With r2SCAN, we obtain for ScY5O9 (space group Cm) a calculated density of 5.27 g/cm3, an E_hull (compound itself excluded from the hull) of 37 meV atom⁻¹ and a cohesion energy of 7.18 eV/atom.
Calculations on Ir5Dy2B2 (space group R-3m) with PBE yield a formation energy per atom of -0.74 eV/atom.
Calculations on PdMnCsF6 (space group P41) with r2SCAN+rVV10 yield a calculated band gap of 1.01 eV.
Calculations on Ni2Fe3F12 (space group C2/m) with r2SCAN+U yield a calculated band gap of 0.85 eV.
Calculations on layered RhLiO2 (space group R-3m) with r2SCAN+rVV10 yield a formation energy per atom of -1.46 eV/atom.
With r2SCAN, we obtain for K5AuO2I2 (space group I4/mmm) a cell volume per atom of 27.7 Å^3/atom. When K5AuO2I2 (Pbam) is measured, the volume is 27.84 Å³/atom (diffraction).
Calculations on TaScYb2O6 (space group Fm-3m) with r2SCAN yield a cell volume per atom of 12.8 Å^3/atom.
With r2SCAN, we obtain for Tm8Ir3Au5 (space group Pm-3m) a cell volume per atom of 20.6 Å^3/atom.